DFT results

1. thortveitite-type Ca2As2O7 (space group #12): r2SCAN energy of formation -2.3 eV per atom
2. Cd0.625Sn0.375S (space group #186), random solid solution: r²SCAN+rVV10 (remark: The cell didn't keep the structure that is given, since its atoms moved up to 1.9 Å from their sites and it was strained by 5%, so its values are those of a distorted form) energy of formation -0.6 eV per atom
3. V0.5Ti0.5O2 (space group #62), random solid solution: r²SCAN+U energy of formation -2.8 eV per atom
4. CaV1.5Cr0.5O4 (space group P21/c), random alloy: r²SCAN+U energy of formation -2.8 eV per atom
5. monoclinic TaLaO4: r2SCAN energy of formation -3.5 eV per atom
6. 2H-WTe2: r²SCAN+rVV10 energy of formation -0.1 eV per atom [measured: WTe2 (Pmn21): formation enthalpy = -38 kJ/mol (single crystal, 298.15 K, fluorine combustion calorimetry)]
7. Cu2MgSiSe1.5S2.5 (space group Pmn21), random alloy: r2SCAN energy of formation -0.8 eV per atom
8. Zn0.5Mg1.5PN3 (space group #36), random solid solution: r2SCAN energy of formation -1.0 eV per atom
9. Sr0.083Ca0.917Ta2O6 (space group #62), random solid solution: r2SCAN energy of formation -3.3 eV per atom
10. Cd0.896Zn0.104S (space group #186), random solid solution: r²SCAN+rVV10 energy of formation -0.8 eV per atom
11. Cu2Cd0.25Mg0.75SiSe4 (space group #31), random solid solution: r2SCAN energy of formation -0.6 eV per atom
12. Ta2Ni0.5Si0.5 (space group #140), random solid solution: r2SCAN energy of formation -0.5 eV per atom
13. orthorhombic Mo2N (space group #59): r2SCAN energy of formation -0.4 eV per atom [measured: Mo2N (phase not stated): formation enthalpy = -19.5 kcal/mol (298.15 K, combustion calorimetry)]
14. orthorhombic Co2P: r2SCAN energy of formation -0.4 eV per atom [measured: formation enthalpy = -196 kJ/mol, or -0.677 eV/atom (298 K)]
15. ZrMn2 (space group P63/mmc): r2SCAN energy of formation -0.2 eV per atom [measured: formation enthalpy = -74.1 kJ/mol (powder, high-temperature direct synthesis calorimetry)]
16. CuPtF6 (space group P-1): r2SCAN energy of formation -1.7 eV per atom